DFT results

1. L12 TiRh3: RPBE longitudinal speed of sound 6.09 km/s, transverse speed of sound 3.46 km/s, Debye temperature 466 K [expt.: Debye temperature 526 K (calorimetric)]
2. Nb2AlC MAX phase: SCAN longitudinal speed of sound 7.33 km/s, transverse speed of sound 4.31 km/s, Debye temperature 582 K [expt.: longitudinal speed of sound 7.12 km/s (by ultrasonic pulse echo, on a polycrystal), transverse speed of sound 4306 m/s, or 4.306 km/s (211 MAX phase), Debye temperature 540 K (polycrystal, calorimetric, low-temperature heat capacity)]
3. AuBe5-type ZrNi5 in #216: DFT (PBE) longitudinal speed of sound 5.94 km/s, transverse speed of sound 3.20 km/s, Debye temperature 457 K [expt.: Debye temperature 485 K (AuBe5 type)]
4. rock-salt LaN in #225: revPBE longitudinal speed of sound 5.55 km/s, transverse speed of sound 3.13 km/s, Debye temperature 389 K [expt.: Debye temperature 300 K (B1, calorimetric, computed per mole of metal atoms, not per mole of all atoms, low-temperature specific heat)]
5. beta-PbF2: revTPSS longitudinal speed of sound 3.66 km/s, transverse speed of sound 1.76 km/s, Debye temperature 227 K [expt.: longitudinal speed of sound 3.431 km/s (fluorite, 300 K, Hill average of single-crystal elastic constants, ultrasonic pulse), transverse speed of sound 1.72 km/s (fluorite, polycrystal), Debye temperature 221.2 K (fluorite, single crystal, 300 K, from elastic constants, from Hill average velocities, ultrasonic pulse)]
6. hexagonal ReB2: vdW-DF2 longitudinal speed of sound 7.23 km/s, transverse speed of sound 4.53 km/s, Debye temperature 695 K [expt.: Debye temperature 731 K (hexagonal ReB2 type, 295 K, from elastic constants, resonant ultrasound spectroscopy)]
7. C15 ZrV2: optB88-vdW longitudinal speed of sound 4.96 km/s, transverse speed of sound 1.34 km/s, Debye temperature 178 K [expt.: Debye temperature 230 K (from the room-temperature elastic constants, on a polycrystal)]
8. LiNbO3-type LiTaO3: vdW-DF2 longitudinal speed of sound 5.77 km/s, transverse speed of sound 3.42 km/s, Debye temperature 504 K [expt.: longitudinal speed of sound 6.19 km/s (acoustic velocity for backward Brillouin scattering), transverse speed of sound 3.514 km/s (trigonal, 298 K, Hill average of measured adiabatic single-crystal elastic constants), Debye temperature 452 K (single crystal, diffraction)]
9. rock-salt ZrC in #225: BEEF-vdW longitudinal speed of sound 8.18 km/s, transverse speed of sound 4.98 km/s, Debye temperature 694 K [expt.: longitudinal speed of sound 8.24 km/s (298 K), Debye temperature 690 K (NaCl type, from elastic constants)]
10. Gd3Ga5O12 garnet: optB86b-vdW longitudinal speed of sound 6.18 km/s, transverse speed of sound 3.37 km/s, Debye temperature 488 K [expt.: longitudinal speed of sound 6.393 km/s (garnet, single crystal, 298 K, Hill average of single-crystal constants, adiabatic, ultrasonic pulse), transverse speed of sound 3.529 km/s (garnet, single crystal, 298 K, Hill average of single-crystal constants, adiabatic, ultrasonic pulse), Debye temperature 515 K (garnet, from elastic constants)]
11. LaTe3 in #63: vdW-DF3-opt2 longitudinal speed of sound 3.28 km/s, transverse speed of sound 1.85 km/s, Debye temperature 185 K [expt.: Debye temperature 180.4 K (single crystal, calorimetric, relaxation calorimetry)]
12. spinel Si3N4: r2SCAN meta-GGA longitudinal speed of sound 13.0 km/s, transverse speed of sound 8.24 km/s, Debye temperature 1322 K [expt.: longitudinal speed of sound 12.55 km/s (cubic spinel (gamma), ceramic, Brillouin scattering), transverse speed of sound 7.84 km/s (cubic spinel (gamma), ceramic, Brillouin scattering); Si3N4 (phase not stated): Debye temperature 1150 K]